First-principles data

crystal & space group & case & functional & volume [Å³ per atom] & experiment \\
\hline
Pt2GeSi & Pmc21 & +2% biaxial strain in the (001) plane & GGA-PBE & 16 & - \\
barium manganese oxide (Ba$_3$Mn$_2$O$_8$) & #166 & - & r²SCAN & 16 & volume 15.53 Å³/atom (295 K, diffraction) \\
HfV4C2N3 & R3m & at 8 GPa & TPSS & 9 & - \\
HfSn & P213 & - & GGA-PBEsol & 22 & volume 21.88 Å³/atom (diffraction) \\